Simulation summary

## InAlHgSe4 (I-4)
PBEsol results
volume: 27 Å³/atom

## SnCdP2 chalcopyrite
HSE06 results
calculated band gap: 1.2 eV
expt.: band gap 1.17 eV (chalcopyrite)

## SnRhZrLi (F-43m)
BEEF-vdW results
lowest optical phonon at the zone centre (negative if imaginary): 164.7 cm⁻¹

## Hg2Cd2SeTe3 (Pmm2)
TASK results
hole mass (harmonic mean over directions): 0.155 m_e

## CuGe2P3 (Cm)
r²SCAN results
volume: 19 Å³/atom

## AlGa2InSb4 (P-42m)
optB88-vdW results
shear modulus (Hill average): 23.40 GPa
Young's modulus (Hill average): 59.22 GPa
elastic constant C11: 64.42 GPa
elastic constant C12: 30.50 GPa
elastic constant C13: 30.96 GPa
elastic constant C33: 65.04 GPa

## TiCdCu2S2Se2 (Fmm2)
r²SCAN+rVV10 results
calculated band gap: 0.8 eV

## WNb (Cmmm)
r²SCAN results
density: 13.70 g/cm³
mean distance to the nearest neighbour: 2.790 Å
lattice constant a: 3.218 Å
lattice constant b: 4.559 Å
lattice constant c: 4.571 Å
mean distance from the Nb site to its 8 nearest neighbours: 2.793 Å

## InKCl4 (I4_1/a)
r²SCAN results
highest zone-centre vibration of the computed cell: 317.3 cm⁻¹

## AuNb4 (C2/m)
HSE06 results
calculated band gap: 0.0 eV

## GaCuSeTe (I2_12_12_1)
HSE06 results
density: 5.673 g/cm³
mean distance to the nearest neighbour: 2.494 Å
lattice constant a: 5.845 Å
lattice constant b: 5.894 Å
lattice constant c: 11.55 Å
mean distance from Ga to its 4 nearest neighbours: 2.536 Å

## Y2SiMoO8 (I-4)
r²SCAN results
electron effective mass: 2.70 m_e

## TiCu2Ga (P4/mmm)
SevenNet-l3i5 (machine-learned potential) results
elastic constant C44: 49.66 GPa
Poisson's ratio (Hill average): 0.356
longitudinal speed of sound in a polycrystal: 4.979 km/s
transverse speed of sound in a polycrystal: 2.355 km/s
elastic Debye temperature: 328.2 K

## TiF (R-3m)
r²SCAN+D3(BJ) results
lattice constant a: 2.945 Å
lattice constant c: 20.59 Å
density: 4.309 g/cm³
mean distance to the nearest neighbour: 2.091 Å
shortest distance from F to its first shell of neighbours: 2.091 Å
longest distance from F to its first shell of neighbours: 2.091 Å

## Cu2MgO4 (Pmna)
r²SCAN results
remark: doubtful: two programs disagree under PBEsol
calculated band gap: 0.8 eV

## VSe (P63/mmc)
HSE06 results
remark: not the ground state
largest spin moment on one atom: 2.738 μB

## Ag2Au3 (C2/m), biaxially strained by -2.4% in the (001) plane
HSE06 results
volume: 17 Å³/atom

## Mg2Si (Fm-3m)
r²SCAN results
volume: 21 Å³/atom
expt.: volume 21.34 Å³/atom (diffraction)

## Fe2SrO6 (P-31m), constrained to the SrRu2O6 lattice
PBEsol results
magnetic moment: 0.7 μB/atom

## CrB-type YGe (Cmcm), biaxially strained by -0.8% in the (001) plane
WC results
density of states within about 0.2 eV of the Fermi level: 0.523 states/eV per atom
mean Fermi velocity: 4.427 10⁵ m/s

## AgPt4Cd3 (I4/mmm)
optB88-vdW results
density of states within about 0.2 eV of the Fermi level: 0.303 states/eV per atom

## NaKGe2H6 (Pm)
r²SCAN results
hole mass (harmonic mean over directions): 1.017 m_e
highest zone-centre vibration of the computed cell: 1828 cm⁻¹

## Ni3Nb (Fmmm)
PET-OMAD-S (machine-learned potential) results
elastic constant C44: 122.5 GPa
highest zone-centre vibration of the computed cell: 260.9 cm⁻¹
Poisson's ratio (Hill average): 0.298
longitudinal speed of sound in a polycrystal: 6.048 km/s
transverse speed of sound in a polycrystal: 3.243 km/s
elastic Debye temperature: 472.2 K

## PtV (P4/mmm), under uniaxial strain of +2% in the [001] direction, other dimensions fixed
PBEsol+D3(BJ)-ATM results
density of states within about 0.2 eV of the Fermi level: 0.679 states/eV per atom
mean Fermi velocity: 4.737 10⁵ m/s
energy relative to the unstrained cell: 7.589 meV/atom
uniaxial stress, positive in tension: 9.264 GPa